First-principles data

NbNiMo4 (#65) / HSE06 hybrid DFT / B_0: 239 GPa
CeCuPb (#194) / r2SCAN meta-GGA (remark: doubtful: it relaxed to a cell whose proportions differ from the given one's by over 8%) / net magnetization: 0.35 μ_B/atom
Cs2ScI5 (P4/mmm) / MS0 / average volume per atom: 52.0 Å³ per atom
ZnTi2O4 (#63) / r2SCAN meta-GGA / calculated density: 5.405 g cm⁻³ / average distance from each atom to its closest neighbor: 2.034 Å / cell length a: 2.886 Å / cell length b: 9.563 Å / c-axis length: 10.03 Å / average Zn-site bond length (6 nearest neighbors): 2.169 Å
carbon ditelluride (#64), P = 6 GPa / rVV10 / calculated E_g: 0.00 eV
Ir5Ni (#38) / r2SCAN meta-GGA / maximum distance from Ir to its first-shell neighbors: 2.775 Å
Sc4Sb2PTe (P4/mmm) / DFT (PBEsol) / B_0: 79 GPa
Mo3Si4C7 (#160), P = 10 GPa / r2SCAN meta-GGA / cell length a: 3.059 Å / c-axis length: 56.57 Å / calculated density: 5.263 g cm⁻³ / average distance from each atom to its closest neighbor: 1.890 Å / shortest bond length from C to its first coordination sphere: 1.839 Å / maximum distance from C to its first-shell neighbors: 2.082 Å
Ba2CuInO3S (#129), sheared by +4.5% between the [110] and [001] axes / vdW-DF (remark: doubtful: the cells may differ in a second way, such as a distortion that only some of them made, so their differences needn't come from the stated change) / ΔE vs. the undeformed cell: 4.913 meV/atom
Pb4GeS2Se3 (#166), -1.5% isotropic strain within the (11-20) plane / SevenNet-l3i5 (machine-learned potential) / ΔE vs. the undeformed cell: 3.436 meV/atom / mean in-plane stress (negative in compression): -1.364 GPa
ordered AlSe0.5S0.5 (#11) / PET-OMAD-S+D3(BJ) (machine-learned potential) / formation enthalpy: -0.74 eV per atom
ZrMnCoSn (#216) / PET-OMat-S (machine-learned potential) (remark: without LO-TO splitting) / highest Γ-point phonon frequency: 227 cm⁻¹
Au4AlGa3Te8 (P1) / DFT (PBEsol) / calculated density: 7.191 g cm⁻³ / average distance from each atom to its closest neighbor: 2.611 Å / cell length a: 7.442 Å / cell length b: 8.074 Å / c-axis length: 8.610 Å / average Au-site bond length (5 nearest neighbors): 3.081 Å
stannite-type Cu2HgSnTe4, +1.5% isotropic strain within the (100) plane / PBE0 / calculated E_g: 0.83 eV
C20H20F6O4PS12 (#2), P = 1.5 GPa / rVV10 / average volume per atom: 10.9 Å³ per atom [experiment: C20H20F6O4PS12 (P-1) at ambient pressure: volume = 12.20 Å³/atom (293 K, diffraction)]
IrPt5Cu4 (#123) / PET-OMat-S (machine-learned potential) / elastic modulus C44: 88.35 GPa / Hill-averaged Poisson ratio: 0.338 / longitudinal acoustic velocity (polycrystalline average): 4.193 km/s / aggregate shear-wave velocity V_S: 2.073 km/s / Debye temperature from elastic constants: 287.0 K